DFT results

Crystal; Symmetry; System; expt.; Functional; Remark; Result
Ta3Fe3S8; R-3m; -; -; MACE-MPA-0 (machine-learned potential); without LO-TO splitting; maximum zone-center phonon frequency (no LO-TO splitting) 345 cm-1
ordered Cd0.5Zn0.5S; P3m1; keeping the CdZnSe2 lattice; -; HSE06@PBE; -; theoretical E_g^dir 2.018 eV
InGa5P6; P3m1; +3.6% shear strain between [1-100] and [11-20]; -; PBEsol; -; theoretical E_g^dir 0.702 eV
InTe; C2/m; on the lattice of InSe; -; PET-MAD-S 1.6+D3(BJ) (machine-learned potential); -; lowest ω_opt(Γ) (< 0 if imaginary) 45.01 cm-1
ordered W0.75Mo0.25Se1.75Te0.25; P3m1; uniaxial [1-100] strain of +3%; -; LDA; -; theoretical E_g^dir 0.860 eV
HfGeTi2O8; Pmm2; -; -; r2SCAN; doubtful; length of lattice vector c 11.94 Å
ordered Mg0.6Zn0.4O; R-3m; -; -; PBEsol; -; "hole eff. mass (directional harmonic avg.) 1.188 m₀; isotropic shear modulus μ (Hill approximation) 94.67 GPa; modulus of elasticity (Hill average) 239.2 GPa; stiffness matrix element C11 311.6 GPa; stiffness matrix element C12 100.4 GPa"
Mn3Fe3Si2; P-6m2; -; -; PBEsol; -; net spin moment 1.0 Bohr magnetons per atom
fluorite-type cobalt disilicide; Fm-3m; -; -; SCAN; -; "density of states within about 0.2 eV of the Fermi energy 0.322 states/eV per atom; mean carrier speed at the Fermi energy 7.882 10⁵ m/s"
ordered CdHf0.5Zr0.5O3; P4/mmm; -; -; r2SCAN; -; formation enthalpy -2.4 eV/atom
AgSrAs; P4_2/mmc; -; -; PET-OMAD-S (machine-learned potential); -; stiffness matrix element C44 4.50 GPa
EuNi2As2; I4/mmm; -; -; PBE; doubtful; "density of states within about 0.2 eV of the Fermi energy 0.944 states/eV per atom; spin polarization near the Fermi level 47.48 %"
Nb7MoN8; Pmm2; -; -; MACE-MPA-0 (machine-learned potential); -; formation enthalpy -1.0 eV/atom
baddeleyite (zirconia); -; +0.75% (001) biaxial strain; unstrained ZrO2 (monoclinic, P21/c): smallest direct gap 5.3 eV (electron energy loss spectroscopy); PBE; -; theoretical E_g^dir 3.676 eV
calcium hydride; P4_2/mnm; at p = 16 GPa; CaH2 (Pnma) at ambient pressure: volume 12.25 Å³/atom (150 K, diffraction); PET-MAD-S 1.6 (machine-learned potential); -; volume per atom 11 Å^3/atom
VSn2PtS8; -; 2D form, under an in-plane biaxial strain of +0.8%; -; PBE; -; theoretical band gap 0.0 eV
Zr2TiSnS8; P2/m; uniaxial [100] strain of -0.75%; -; LDA; -; volume per atom 20 Å^3/atom
GeSe; -; sheet, on the lattice of GeTe; -; LDA; -; hole eff. mass (directional harmonic avg.) 0.304 m₀
BiFeO3; R3c; +1% biaxial strain in the (0001) plane, other dimensions held; BiFeO3 (perovskite): saturation moment per atom 0.01 μB (in a saturating field, 5 K, weak ferromagnetism of canted antiferromagnet, epitaxial film, SQUID magnetometry); revTPSS; not the ground state; net spin moment 0.7 Bohr magnetons per atom
ordered PtS1.25Te0.5Se0.25; -; 2D form; -; PBEsol; doubtful; conduction band minimum below the vacuum level 4.2 eV
Gd2S3-type scandium oxide; -; -; -; PBE; -; hole eff. mass (directional harmonic avg.) 1.019 m₀
TiSi3O8; I-42d; I-4 order; -; r2SCAN; -; volume per atom 18 Å^3/atom
Mo2CuNiAl8; P4/mmm; -3.6% biaxial strain in the (100) plane; -; r2SCAN; -; volume per atom 17 Å^3/atom
Pt2AgCu; Fm-3m; -; -; PBEsol; -; "a 6.155 Å; crystal density 16.00 g/cm3; average nearest-neighbor distance ⟨d_NN⟩ 2.665 Å"